Simulation summary

compound	symmetry	case	method	remark	result	experimental value
Pb2MgSnS4	Pmm2	-	r²SCAN	-	unit-cell edge length a 3.991 Å; lattice parameter b 5.822 Å; lattice parameter c 8.245 Å; theoretical density 5.943 g/cc; mean NN distance 2.777 Å	-
indium beta-alumina (Al11InO17)	-	-1% equibiaxial strain in (10-10)	HSE	-	calculated electronic band gap 4.76 eV	-
ordered Ga0.75Al0.25P	Cm	-	GGA-PBEsol	-	calculated electronic band gap 1.38 eV	-
NiPtRu4	Pm	-	MACE-MPA-0 (machine-learned potential)	-	enthalpy of formation 0.07 eV atom⁻¹	-
CaSb2O4	I4/mmm	-	SevenNet-0 (machine-learned potential)	without LO-TO splitting	ω_max(Γ) 763 cm-1	-
C14H6Br2O2	P-1	under 2 GPa	HSE06+D3(BJ)	doubtful	hole conductivity effective mass (directional harmonic mean) 4.452 m_0	-
Al2AgCuTe4	P1	+2% equibiaxial strain in (001)	HSE	-	calculated direct band gap 0.784 eV; strain energy 5.674 meV atom⁻¹; average in-plane stress (tensile positive) 1.595 GPa	-
ZnH12TeO9	R3	under 3 GPa	HSE	-	unit-cell edge length a 8.885 Å; lattice parameter c 8.507 Å; theoretical density 2.990 g/cc; mean NN distance 1.153 Å; average distance from the Zn site to its 6 nearest neighbors 2.097 Å	-
zinc thiogallate	P-3m1	under 8 GPa	HSE06+D3	-	calculated direct band gap 2.015 eV; hole conductivity effective mass (directional harmonic mean) 0.605 m_0	-
Ge3S2Te4	P3m1	under 4 GPa	HSE	-	D(E) averaged from about 0.2 eV below to about 0.2 eV above E_F 0.431 states/eV per atom	-
Al2MnV	P4/mmm	(001) biaxial strain, ε_∥ = +3%, ε_⊥ = 0	HSE	-	D(E) averaged from about 0.2 eV below to about 0.2 eV above E_F 0.419 states/eV per atom; spin polarization near the Fermi level -61.55 %; largest atomic spin magnetic moment 3.462 Bohr magnetons	-
Ga2AuRh4Fe	P4/mmm	-3% equibiaxial strain in (001)	GGA-PBEsol	-	unit-cell edge length a 3.935 Å; lattice parameter c 7.045 Å; theoretical density 12.24 g/cc; mean NN distance 2.599 Å; shortest Au–X distance (X in the first shell) 2.729 Å; longest Au bond length in the first coordination shell 2.782 Å	-
C4H12Si	Pnma	-	DFT-LDA	-	calculated direct band gap 5.444 eV	-
SnAg3Te4	Pmn21	-	r²SCAN	-	theoretical density 6.055 g/cc; mean NN distance 2.759 Å; unit-cell edge length a 8.897 Å; lattice parameter b 7.805 Å; lattice parameter c 7.525 Å; average distance from the Sn site to its 4 nearest neighbors 2.793 Å	-
AlZn2Au4	I4/mmm	+1.6% equibiaxial strain in (001)	GGA-PBEsol	doubtful	strain energy 1.393 meV atom⁻¹	-
mercuric oxide	R3m	-	r²SCAN	-	mean atomic volume 17.6 Å³/atom	HgO (Imm2): volume 16.13 Å³/atom (diffraction)
AgCo4	I4/m	-	DFT-LDA	-	D(E) averaged from about 0.2 eV below to about 0.2 eV above E_F 0.962 states/eV per atom; spin polarization near the Fermi level -67.79 %; largest atomic spin magnetic moment 1.678 Bohr magnetons	-
anorpiment (As2S3)	P-1	at 2 GPa	r²SCAN	-	strong optical absorption onset E_onset at 10 μm⁻¹ 2.636 eV; power reflection coefficient at 589 nm 28.40 %; n(589 nm) 3.281; Im(ñ) at 589 nm 0.026; n(193 nm) 1.925; Im(ñ) at 193 nm 2.088	As2S3 (amorphous) at ambient pressure: refractive index 2.4 (infrared)
NaLiCuF6	P312	-	N12	-	D(E) averaged from about 0.4 eV below to about 0.4 eV above E_F 0.348 states/eV per atom; spin polarization near the Fermi level 79.31 %; largest atomic spin magnetic moment 0.438 Bohr magnetons	-
alpha-ferric oxide	R-3c	under 10 GPa	vdW-DF-cx	doubtful: the result may owe much to the strain of another method's geometry	D(E) averaged from about 0.2 eV below to about 0.2 eV above E_F 0.809 states/eV per atom; spin polarization near the Fermi level -99.66 %; largest atomic spin magnetic moment 0.944 Bohr magnetons	Fe2O3 (α, corundum, R-3c) at ambient pressure: ordered moment 5 μB (for Fe)
ordered In0.75Ga0.25P	Amm2	(001) biaxial strain, ε_∥ = +2.25%, ε_⊥ = 0	r²SCAN	without LO-TO splitting	ω_max(Γ) 327 cm-1	-
Sc2YBN4	Pmmm	-	GGA-PBEsol	-	mean atomic volume 10.8 Å³/atom	-
KVN2	Fd-3m	-	HSE	-	calculated electronic band gap 1.30 eV	-
ordered TiSSe0.75Te0.25	P3m1	-	rev-vdW-DF2	-	mean atomic volume 20.9 Å³/atom	-
RuTiBaO6	P-31m	under 4.5 GPa	PBEsol+DMFT	-	highest long-lived on-site d-electron moment in the paramagnetic (PM) phase 0.379 Bohr magnetons; largest instantaneous d-electron local moment 1.714 Bohr magnetons; mass enhancement m*/m 1.068	-
Fe2V	I4/mmm	-	SevenNet-0 (machine-learned potential)	-	polycrystalline shear modulus in the Voigt-Reuss-Hill approximation 48.66 GPa; VRH-averaged elastic modulus E 135.5 GPa; elastic stiffness c11 218.7 GPa; elastic stiffness c12 186.3 GPa; elastic stiffness c13 209.4 GPa; elastic stiffness c33 291.4 GPa	-
Ga3Ir2RuSc3	P-62m	-	r²SCAN	-	enthalpy of formation -0.85 eV atom⁻¹	-
Cs4CdIn2Cl12	R-3m	on the lattice of Cs4CdBi2Cl12	r²SCAN	-	effective mass of electrons 0.39 m_0	-
C16H11ITe	P1	-	HSE06+D3	-	theoretical density 2.100 g/cc; mean NN distance 1.215 Å; unit-cell edge length a 4.024 Å; lattice parameter b 8.026 Å; lattice parameter c 11.27 Å; mean first-shell distance ⟨R⟩ for the Te site 2.010 Å	-
ZnCu2Ni6	Fmmm	-	LDA+SOC	-	total magnetic moment per atom 0.18 μ_B/atom	-
ordered ZrSi0.5Ge0.5O4	I-4m2	-	SevenNet-l3i5+D3(BJ) (machine-learned potential)	-	mean atomic volume 11.6 Å³/atom	-
Ni4Pd4Fe	I4/mmm	+1.5% equibiaxial strain in (110)	EAM (force field)	-	strain energy 1.997 meV atom⁻¹; average in-plane stress (tensile positive) 1.591 GPa	-